Computed values

HSE06 gives tetragonal Mn2Fe3Pt2Ni3 in P4/mmm, no. 123 (remark: not the ground state) a magnetization M of 2.1 Bohr magnetons per atom.
r2SCAN predicts that rhombohedral Co2Pt2Rh3 in R3m, no. 160 (using the Co2Pt2Cu3 cell parameters) has a magnetization M of 0.7 Bohr magnetons per atom.
vdW-DF2 gives monoclinic Ni3Pd3Sn2 in P21/m, no. 11 a density of states within about 0.4 eV of the Fermi energy of 0.671 states/eV per atom.
PBEsol predicts that hexagonal Pd2Si3 in P63/mmc, no. 194 has a density of states within about 0.2 eV of the Fermi energy of 0.274 states/eV per atom.
PET-OMat-S (machine-learned potential) predicts that cubic iron (Fe) in Fm-3m, no. 225 (uniaxial [111] strain of +1.5%) has a volume per atom of 11 Å^3/atom. In experiments on unstrained Fe (Fm-3m), the volume is 11.58 Å³/atom (diffraction).
PET-OMat-S (machine-learned potential) gives tetragonal Mg4SSe2Te in I-42m, no. 121 a ΔHf of -1.2 eV per atom.
PBEsol gives Ca2HfBiO6 in P-1 (on the lattice of Ba2HfBiO6) a calculated electronic band gap of 0.0 eV.
SevenNet-l3i5 (machine-learned potential) predicts that monoclinic Zn2In2N2SO in Pm, no. 6 has a G_VRH of 32.84 GPa, a Hill Young's modulus EH of 88.51 GPa, a ν_VRH of 0.347, a longitudinal wave speed cL in a polycrystal of 5.021 km s⁻¹, an aggregate shear-wave velocity VS of 2.427 km s⁻¹ and a Debye temperature from elastic constants of 320.7 K.